First-principles data

| formula | symmetry | case | functional | electron affinity (EA) [eV] | observed |
|---|---|---|---|---|---|
| (0 0 1)-oriented ZnP2O6 surface | C2/c, No. 15 | 9.5-Å-thick slab | HSE06@PBE | 4.34 | - |
| (1 1 0)-oriented NaCl-type NaBr surface | - | 12.5-Å-thick slab | DFT (PBE) | 2.27 | NaBr (Fm-3m): electron affinity 0.4 eV (experimental parameter quoted from the review by Poole et al.) |
| ordered AlSe0.5S0.5 | P3m1, No. 156 | ultrathin sheet, layer count 4 | DFT-LDA | 4.40 | - |
| (11-20)-oriented ordered Cd0.5Zn0.5S0.5Se0.5 surface | R3m, No. 160 | 6.0-Å-thick slab | DFT (PBEsol) | 4.00 | - |